Simulation summary

- NaKCl₂ [R3̄m], fixed NaAgCl₂ cell: HSE06@PBE computed smallest direct gap 6.894 eV
- Sn₂Sc₂SeTe₄ [Cm]: PBE0 computed smallest direct gap 1.888 eV
- SrBaTi₂O₆ [P4/mmm]: GW (G0W0 from PBE) computed smallest direct gap 3.157 eV [measured: SrBaTi2O6 (alloy, Pm-3m): smallest direct gap 3.96 eV (film, optical transmittance)]
- CeSnO₄ [C2/c]: rSCAN computed smallest direct gap 2.143 eV
- YScAl₂O₆ [P3̄m1]: HSEsol computed smallest direct gap 5.888 eV
- 3R-molybdenum(IV) selenide, biaxial ε_∥ = -0.75%, (0001) plane: GFN1-xTB (tight binding) (remark: doubtful: it relaxed to a cell whose proportions differ from the given one's by over 8%) computed smallest direct gap 1.280 eV [measured: unstrained MoSe2 (P63/mmc): smallest direct gap 1.42 eV (bulk)]
- PbSb2O6-type SrSb2O6 [P-31m]: GGA-PBEsol computed smallest direct gap 3.368 eV
- PbSiC2 [P63mc]: HSE06@PBE computed smallest direct gap 1.501 eV
- Pb₂HfZrO₆ [Fm3̄m]: HSEsol computed smallest direct gap 3.394 eV
- Ga₃P₂As [P3m1], fixed Al₃P₂As cell: DFT-LDA computed smallest direct gap 1.093 eV
- ScGeBiTe₄, isolated sheet: GLLB-SC computed smallest direct gap 1.581 eV
- CdGeI₄ [Pm]: HSE06@PBE computed smallest direct gap 2.951 eV
- ScGaO₃ [Pm3̄m]: GW (G0W0 from PBE) computed smallest direct gap 3.619 eV
- AlGaN₂ [R3̄m]: WC computed smallest direct gap 2.794 eV
- OsAl2 [I4/mmm], +0.8% biaxial strain in the (001) plane: GW (G0W0 from PBE) computed smallest direct gap 1.694 eV
- KLiAu₂S₂ [Amm2], biaxial ε_∥ = +1.6%, (001) plane: GW (G0W0 from PBE) computed smallest direct gap 3.130 eV
- Ge₉Si [I4̄m2], biaxial ε_∥ = -2.4%, (001) plane: HSE (remark: doubtful: the k-mesh, or the interpolation on it, may be too coarse) computed smallest direct gap 1.180 eV
- Sb₄S₃Te₃, isolated sheet, ε_biax = +1% in plane: PBE+D3(BJ) computed smallest direct gap 1.053 eV
- GaAl₃S₆ [R3]: HSE06+D3(BJ) computed smallest direct gap 3.109 eV
- ScGaAl₂N₄ [Pm]: HSE computed smallest direct gap 4.504 eV
- Zn₂STe [P3m1], 1.5 GPa: HSE06@PBE computed smallest direct gap 1.054 eV
- tetragonal germanium(IV) oxide, 16 GPa: DFT-LDA computed smallest direct gap 2.629 eV [measured: GeO2 (rutile, P42/mnm) at ambient pressure: band gap 4.68 eV]
- indium mononitride, ε = +3% along [0001], all other strain components zero: HSE computed smallest direct gap 0.188 eV [measured: unstrained InN (P63mc): band gap 0.7 eV (approximate)]
- Ba3SnTa2O9 [P-3m1]: r²SCAN computed smallest direct gap 1.719 eV
- wurtzite aluminium antimonide, sheared by +1.5% between the [11̄00] and [0001] axes: B3LYP computed smallest direct gap 2.205 eV [measured: unstrained AlSb (F-43m): smallest direct gap 2.22 eV]
- ScCuS2 [P3m1], -2.4% uniaxial strain along [0001]: GW (G0W0 from LDA) computed smallest direct gap 2.672 eV [measured: unstrained ScCuS2 (P3m1): smallest direct gap 2.3 eV (optical absorption)]
- In₂GaAlS₆ [R3]: r²SCAN computed smallest direct gap 1.690 eV
- In₂GaP₃ [Imm2], ε = +1.5% along [100], all other strain components zero: DFT-LDA computed smallest direct gap 0.780 eV
- Sn₂GeSeTe₂ [P3m1]: PBEsol0 (remark: doubtful: the step to a band edge, which was taken from another method's bands, may not hold here) computed smallest direct gap 0.781 eV
- strontium diiodide [Fm3̄m]: GGA-PBEsol computed smallest direct gap 3.067 eV
- indium(II) selenide, isolated sheet, uniaxial strain ε_yy = +0.8%, y in-plane and ⊥ shortest lattice vector: HSE06@PBE computed smallest direct gap 2.018 eV
- PbFCl-type zirconium oxide sulfide, biaxial ε_∥ = +0.75%, (001) plane: r²SCAN computed smallest direct gap 1.259 eV